Calculated properties

rev-vdW-DF2 gives the (11-20) surface of Na2Li2SrP2 [R-3m] (11.1 Å film) a CBM depth below vacuum of 2.9 eV.
rev-vdW-DF2 predicts that a sheet of InSbGeTe4 [R3m] (1 layer) (remark: doubtful) has a CBM depth below vacuum of 5.1 eV.
r2SCAN+D3(BJ) predicts that Zn substituting for Ag in CaAg2S2 [P-3m1] (1 in 18) has a substitution energy of 0.4 eV.
HSE06 predicts that ordered Nb<sub>3</sub>Se<sub>0.5</sub>S<sub>0.5</sub> [Pm-3, No. 200] has a D(E) averaged from about 0.4 eV below to about 0.4 eV above E<sub>F</sub> of 0.448 states/eV per atom.
SevenNet-0 (machine-learned potential) predicts that the Pt<sub>5</sub>Ni (0 1 0) surface [Cmmm, No. 65] (slab thickness = 17.4 Å) has a surface energy σ of 1.5 J m-2.
HSEsol gives Mg<sub>2</sub>Si [Fm-3m, No. 225] a strong-absorption edge at α = 10 × 10⁴ cm⁻¹ of 2.533 eV, an optical reflectance for 589 nm light of 40.85 %, a n(589 nm) of 4.543, an extinction coefficient κ (λ = 589 nm) of 0.011 and an extinction coefficient κ (λ = 193 nm) of 2.353. In experiments on it, the refractive index is 3.65.
EV93 predicts that the SnO (0 1 0) surface [P2<sub>1</sub>2<sub>1</sub>2<sub>1</sub>, No. 19] (slab thickness = 13.6 Å) has a calculated VBM–CBM gap of 1.3 eV. Experimentally, bulk SnO (P4/nmm) has a band gap of 0.7 eV (indirect, optical absorption).
PBEsol predicts that a neutral Al antisite on the Co site (Al<sub>Co</sub>) (site 3 of 3) in FeCo<sub>5</sub>Al<sub>6</sub> [Cmmm, No. 65] (36-atom supercell) has a D(E) averaged from about 0.4 eV below to about 0.4 eV above E<sub>F</sub> of 0.422 states/eV per atom.
BEEF-vdW predicts that Pd substituting for Pt (next to 4 Pt and 8 W) in WPt [Amm2] (1 in 18) (remark: doubtful: it includes the strain energy of another functional's geometry) has a substitution energy of 0.5 eV.
r2SCAN predicts that CaNiCuSi2 [I-4m2] has a length of lattice vector a of 4.010 Å and a cell parameter along the c axis of 9.675 Å.
r2SCAN gives TaNb<sub>3</sub>V<sub>2</sub>C<sub>3</sub> [P3m1, No. 156] a D(E) averaged from about 0.4 eV below to about 0.4 eV above E<sub>F</sub> of 0.455 states/eV per atom.
r2SCAN gives Sc3Se2S2 [C2/m] a formation enthalpy of -2.1 eV/atom.
GW (G0W0 from r2SCAN) predicts that N substituting for Se (N<sub>Se</sub>) in AgIn<sub>5</sub>S<sub>4</sub>Se<sub>4</sub> [P-42m, No. 111] (1-in-8 replacement) (remark: doubtful: the step to a band edge, which was taken from another method's bands, may not hold here) has a calculated max. energy gap near E<sub>F</sub> of 0.756 eV and a calculated ε(lowest unoccupied) − ε(highest occupied) of 0.756 eV.
rev-vdW-DF2 predicts that Ta substituting for Zr (Ta<sub>Zr</sub>) in HfZr<sub>2</sub>TiSi<sub>8</sub> [Amm2, No. 38] (1-in-8 replacement) has a D(E) averaged from about 0.4 eV below to about 0.4 eV above E<sub>F</sub> of 0.307 states/eV per atom.
LDA gives KBaHgSb [F-43m, No. 216] (remark: doubtful: the k-points may have missed a band edge, or a crossing of bands) a calculated VBM–CBM gap of 0.9 eV.
SG4 predicts that Y<sub>2</sub>Ni<sub>4</sub>GeSb<sub>3</sub> [C222, No. 21] has a D(E) averaged from about 0.4 eV below to about 0.4 eV above E<sub>F</sub> of 0.459 states/eV per atom.
HISS gives the TiO<sub>2</sub>-II (1 1 0) surface (slab thickness = 3.5 Å) a calculated VBM–CBM gap of 5.7 eV. When TiO2 (Pbcn) is measured, the band gap is 3.18 eV (powder, nanostructure, valence-loss EELS and UV-VIS diffuse reflectance).
r2SCAN gives Al substituting for Ge in CaYPd5Ge2 [P4/mmm] (1 in 8) a length of lattice vector a of 4.243 Å, a cell parameter along the c axis of 8.898 Å, an avg. dopant–NN distance (5 neighbors) of 2.419 Å and a change in average atomic volume of 0.197 %.
vdW-DF-C09 gives Zn substituting for Ga (Zn<sub>Ga</sub>) in GaAl<sub>5</sub>As<sub>2</sub>Sb<sub>4</sub> [P3m1, No. 156] (1-in-4 replacement) (remark: doubtful) a M<sub>tot</sub> per cell of 0.000 Bohr magnetons and a largest on-site spin moment of 0.000 Bohr magnetons.
PBEsol predicts that a (100)-cut slab of CaCo<sub>2</sub>P<sub>2</sub> (with a thickness of about 8 Å, orientation given in the ordered crystal's own axes) has a D(E) averaged from about 0.2 eV below to about 0.2 eV above E<sub>F</sub> of 0.817 states/eV per atom.
PBEsol gives the (100) surface of Nb3MoCN2 [Immm] (8.7 Å film) a calculated VBM–CBM gap of 0.0 eV.
PBEsol predicts that the Ta<sub>2</sub>W<sub>3</sub> (0 0 1) surface [P4/mmm, No. 123] (slab thickness = 8.0 Å) has a D(E) averaged from about 0.2 eV below to about 0.2 eV above E<sub>F</sub> of 1.366 states/eV per atom.
PET-MAD-S 1.6 (machine-learned potential) predicts that the Y<sub>4</sub>C<sub>2</sub>Te (11-20) surface [R-3m, No. 166] (slab thickness = 7.4 Å) has a surface energy σ of 1.1 J m-2.
PBEsol gives a 2D sheet of GaSe an ionisation energy of 5.9 eV.
PBEsol predicts that a (10-10)-cut slab of GdPdAl (ca. 12 Å thick, outermost gadolinium exchanged for yttrium) has a D(E) averaged from about 0.2 eV below to about 0.2 eV above E<sub>F</sub> of 0.756 states/eV per atom, a spin polarisation in the vicinity of the Fermi level of 2.34 % and a largest on-site spin moment of 6.995 Bohr magnetons.
r2SCAN gives the Ba<sub>3</sub>O (1 1 0) surface [Cmme, No. 67] (slab thickness = 6.0 Å) a surface energy σ of 0.3 J m-2.
BLYP predicts that the Pb<sub>5</sub>SSe<sub>3</sub>Te (1 0 0) surface [I4mm, No. 107] (slab thickness = 8.7 Å) (remark: doubtful: it includes the strain energy of another functional's geometry) has a surface energy σ of 0.1 J m-2.
PBEsol gives In substituting for Sn (In<sub>Sn</sub>) in IrSn<sub>2</sub> [Fm-3m, No. 225] (1-in-16 replacement) a substitution energy of 0.2 eV.
r2SCAN+D3(BJ) gives a 2D sheet of HfTa<sub>2</sub>Te<sub>6</sub> [C2/m, No. 12] (1L) a formation enthalpy of -0.5 eV/atom.
HISS predicts that a neutral Sb antisite on the Au site (Sb<sub>Au</sub>) (8-fold site) in Ca<sub>4</sub>Au<sub>3</sub>Sb [I4/mmm, No. 139] (32-atom supercell) has a D(E) averaged from about 0.4 eV below to about 0.4 eV above E<sub>F</sub> of 0.296 states/eV per atom.
r2SCAN predicts that Sc8InS4 [I4/m] has a D(E) averaged from about 0.4 eV below to about 0.4 eV above E<sub>F</sub> of 0.609 states/eV per atom.
PET-OMAD-S (machine-learned potential) predicts that the HfVGe (0 0 1) surface [P4/nmm, No. 129] (slab thickness = 7.2 Å) has a surface energy σ of 1.9 J m-2.